{"compound": "YAl2", "space_group": "Fd-3m", "measured": "a = 7.857 Å", "method": "r2SCAN meta-GGA", "lattice constant a [Å]": 7.858}
{"compound": "Ca2Fe2O5", "space_group": "Pnma", "measured": "a = 5.39, b = 14.68, c = 5.64 Å (diffraction, on the paper's own axes)", "method": "rev-vdW-DF2", "lattice constant a [Å]": 5.433, "lattice constant b [Å]": 14.707, "lattice constant c [Å]": 5.540}